Calculated properties

compound, space group, system, theory, result, measured
dibismuth trimolybdenum dodecaoxide (Bi2Mo3O12), #32, -, HSE06, theoretical Eg 4.56 eV, Bi2Mo3O12 (P21/c): band gap = 2.88 eV
NaGaTe2, #140, -, r²SCAN+rVV10, shear modulus G 11 GPa; Young's modulus of elasticity 28 GPa, -
GdInBr6, #5, (001) face, r²SCAN+rVV10, surface formation energy 0.09 J/m2, -
K4Sc14S21, #12, -, PBEsol, bulk modulus 47 GPa, -
MgAl4Sb5, #82, -, r2SCAN, bulk modulus 50 GPa, -
LiTa3O3, #221, -, r2SCAN, net spin moment 0.00 Bohr magnetons per atom, -
KTaB2O6, #31, -, r2SCAN, cell volume per atom 13.5 A^3/atom, -
CoIr4, P63/mmc, -, r2SCAN, shear modulus G 207 GPa; Young's modulus of elasticity 515 GPa, -
RbK6Mo3O13, #2, -, r²SCAN+U, E_compound − E_competing phases 44 meV atom⁻¹, -
cesium tin fluoride (CsSnF3), #160, -, r2SCAN, static permittivity εs in the screened Coulomb potential of a point charge 13.1, -
KTaSe3, #62, elements: metals, r2SCAN, lowest formation energy of an AB + BA antisite defect pair 3.18 eV, -
Ag23S8Br8Cl, Pm, -, r²SCANh, bandgap calculated with spin–orbit coupling (SOC) 1.65 eV; volumetric mass density 6.41 g/cm³; E_compound − E_competing phases 56 meV atom⁻¹, -
NiThN2, #123, -, r2SCAN, shear modulus G 116 GPa; Young's modulus of elasticity 295 GPa, -
CeSc2In9(BO3)12, #147, -, r2SCAN, E_form -2.53 eV per atom, -
CsBeAlTe3, #15, -, HSE06, theoretical direct gap Eg^dir 2.82 eV; bandgap calculated with spin–orbit coupling (SOC) 2.54 eV, -
WMo4Si3, #140, -, r2SCAN, bulk modulus 261 GPa, -
La4Te3S3, #26, -, r²SCAN+rVV10, net spin moment 0.00 Bohr magnetons per atom, -
RbV4O10, #71, -, r2SCAN, E_form -2.54 eV per atom, -
Nb15VMn16, #225, -, r2SCAN, cell volume per atom 14.1 A^3/atom, -
NaLiMgTe2, P3m1, -, optB86b-vdW, net spin moment 0.00 Bohr magnetons per atom, -
Zn4AsS2Cl, #82, (101) face, r2SCAN, surface formation energy 0.52 J/m2, -
GeOsS, #19, -, HSE06, theoretical direct gap Eg^dir 1.60 eV; bandgap calculated with spin–orbit coupling (SOC) 1.14 eV, -
Na3Ge3TaSi2O14, #1, -, r2SCAN, shear modulus G 44 GPa; Young's modulus of elasticity 112 GPa, -
LuGe2, #141, -, r2SCAN, net spin moment 0.00 Bohr magnetons per atom, -
RbSr3Cu11FeO16, Cm, -, HSE06, net spin moment 0.19 Bohr magnetons per atom, -
Ti4MoN4, #87, -, r2SCAN, E_form -1.63 eV per atom, -
CsLaThTiO6, P4/nmm, -, r2SCAN, bulk modulus 78 GPa, -
WMoO6, #11, -, r²SCAN+U, net spin moment 0.00 Bohr magnetons per atom, -
Pr2MgO4, #139, -, r2SCAN, cell volume per atom 14.3 A^3/atom, -
B4AsP3, #156, start: r²SCAN, GW (G0W0 from r²SCAN), theoretical Eg 1.82 eV, -
zircon-type yttrium orthovanadate, -, -, r²SCAN+rVV10, bulk modulus 144 GPa, "bulk modulus = 130 GPa (powder, high-pressure X-ray diffraction in nitrogen)"
Sc6Ni15Si7, #160, temperature: 1000, "PET-OMat, by classical dynamics", mean αL (300–1000 K) from uMLIP molecular dynamics 14.0 10⁻⁶/K, -